Simulation summary

BVO [Cmmm] by PET-OMat-S (machine-learned potential) -> average volume per atom 13.3 Å³ per atom [measured: BiVO4 (Pbcn): volume 13.46 Å³/atom (diffraction)]